Computed values

HfAs in R3m, neutral As vacancy (site 2 of 2), 28-atom cell, Hf-rich by r2SCAN → formation enthalpy 1.35 eV
Ni2In-type MnCoGe, substitutional Si impurity at the Ge site (Si_Ge), 1 out of 12 by PBEsol+DMFT → largest paramagnetic-state d-shell local moment at long times 3.112 Bohr magnetons, instantaneous d-shell moment (maximum over sites) 3.360 Bohr magnetons
ordered PbS0.5Te0.5 in Pmc21, #26, substitutional In impurity at the Pb site (In_Pb) (6-fold site), 1 out of 16 by HSE06 → calculated maximum gap around the Fermi energy 0.409 eV, calculated gap between the highest occupied and lowest unoccupied levels 0.000 eV
CdInSbS(11-20) surface in R3m, #160, 11.0 Å thick by r2SCAN+SOC → EA 3.96 eV
Pb3Zn2S2Te3(010) surface in Cm, #8, 6.1 Å thick by HISS+SOC → EA 4.65 eV
YSc2InN4 in C2/m, neutral N vacancy (next to 1 In, 4 Sc and 1 Y), 32-atom cell, from the pure elements by PBEsol → formation enthalpy 2.77 eV
Cd7SSe2Te4 in Cm, #8 by HSE06 → calculated maximum gap around the Fermi energy 1.270 eV, calculated gap between the highest occupied and lowest unoccupied levels 1.270 eV
HfNb5B4 in P4/m by r2SCAN → density of states within about 0.4 eV of the Fermi energy 0.400 states/eV per atom, mixing energy relative to Nb3B2 and Hf3B2 in the P4/mbm structure 14.47 meV atom⁻¹
HfTeH2 in R3m, (11-20) surface, 7.1 Å film by PBEsol → surface energy γ 0.80 J/m2
HfNi6Si4 in P-6m2, #187, neutral Si vacancy (V_Si) (9-fold site), simulation box of 33 atoms by SG4 (remark: doubtful: the average over energy may be far from the value at the Fermi level itself, and can even change the other way) → density of states within about 0.4 eV of the Fermi energy 0.518 states/eV per atom
ScRu2Ga2 in P4/mbm, #127, neutral antisite Sc on the Ru sublattice (Sc_Ru), 30-atom cell, chemical potentials of the pure elements by LDA (remark: doubtful: it includes the strain energy of another functional's geometry) → formation enthalpy 0.11 eV
NbWS2Se2 in C2/m, #12, sheet, layer number N = 1 by mTASK → density of states within about 0.2 eV of the Fermi energy 0.399 states/eV per atom
Sc3RhPt3 in R-3 by PET-MAD-S 1.6 (machine-learned potential) → isotropic shear modulus μ (Hill approximation) 19.86 GPa, E_Hill 56.61 GPa, elastic modulus C11 158.9 GPa, elastic modulus C12 118.5 GPa, elastic modulus C13 88.54 GPa, elastic modulus C33 233.5 GPa
Sn3Ge2Si2 in P1, #1, substitutional As impurity at the Si site (As_Si) (next to 3 Ge and 1 Si), 1 out of 8 by LDA (remark: doubtful) → substitutional energy 0.26 eV
Sc2HfGe2 in P4/mbm, #127 by PET-OMAD-S (machine-learned potential) → enthalpy of formation -0.79 eV atom⁻¹
Ta4Ga2C, (100) film, about 7 Å thick (on the ordered crystal's own axes), with Nb for the outermost Ta by HSE06 → calculated bandgap energy 0.00 eV
Sr2Rh4CuSb3 in C222, #21, substitutional Pt impurity at the Rh site (Pt_Rh) (site 1 of 3), 1 out of 12 by r2SCAN → substitutional energy 0.12 eV
Y3Sc2InN6 in Cmmm, (010) surface, 14.2 Å film by r2SCAN → surface energy γ 1.13 J/m2
AuAsTe4 in C2/m, #12 by PET-OMat-S (machine-learned potential) (remark: without LO-TO splitting) → highest optical phonon frequency at Γ 160 cm-1
Pt5Al in P4/mmm by rev-vdW-DF2 → density of states within about 0.2 eV of the Fermi energy 1.138 states/eV per atom
ordered K2Mg0.5Cd0.5Sn(11-20) surface in P-6m2, #187, 10.4 Å thick by r2SCAN → avg. NN distance r_NN 3.176 Å, film thickness measured between the outermost atomic centers 8.745 Å, shortest interatomic distance 2.795 Å
Y2Lu2S3O4 in Amm2 by r2SCAN → direction-averaged hole mass m_h (harmonic mean) 0.872 m_0, mixing energy relative to Y4S3O4 and Lu4S3O4 in the Amm2 structure -2.583 meV atom⁻¹
Ta5Nb2Ni6(10-11) surface in R-3m, #166, 12.5 Å thick by HSE06 → calculated bandgap energy 0.00 eV
SrGa2S4 in I422 by SCAN → calculated bandgap energy 3.08 eV; vs measured: SrGa2S4 (orthorhombic, Fddd): band gap = 4.4 eV
chalcopyrite zinc tin antimonide, substitutional Cu impurity at the Sn site (Cu_Sn), 1 out of 8 by HSE06 → calculated maximum gap around the Fermi energy 0.339 eV, calculated gap between the highest occupied and lowest unoccupied levels 0.000 eV; vs measured: undoped ZnSnSb2 (I-42d): band gap = 0.4 eV
RuRh2Al3 in P4/mmm, #123, substitutional In impurity at the Al site (In_Al) (8-fold site), 1 out of 12 by GAM (remark: doubtful: it includes the strain energy of another functional's geometry) → substitutional energy 1.60 eV
FeAl2 in Fd-3m, neutral Fe vacancy, 24-atom cell, Al-rich by SCAN+rVV10 (remark: doubtful: it includes the strain energy of another functional's geometry) → formation enthalpy -0.38 eV
SrZnO2 in P3121, neutral Sr vacancy, 36-atom cell by r2SCAN → total magnetic moment per cell 2 Bohr magnetons, maximum atom-resolved spin moment 0.181 Bohr magnetons
PtPdAgGa in P4mm, #99, neutral antisite Ag on the Pt sublattice (Ag_Pt), 32-atom cell, chemical potentials of the pure elements by MS-PBEl (remark: doubtful: it includes the strain energy of another functional's geometry) → formation enthalpy 0.79 eV
Ag2Te3(001) surface in Immm, #71, 5.0 Å thick by r2SCAN → avg. NN distance r_NN 2.790 Å, film thickness measured between the outermost atomic centers 3.773 Å, shortest interatomic distance 2.768 Å
Hf4GeC2Bi in P-6m2, #187, neutral C vacancy (V_C), simulation box of 32 atoms by r2SCAN → mean radial shift ⟨Δr⟩ of the defect's first neighbours (negative if inward) 0.042 Å, greatest distance moved by any host atom 0.059 Å
ordered CdS0.75Se0.25 in Pmn21, #31 by PBEsol → calculated smallest direct gap 0.938 eV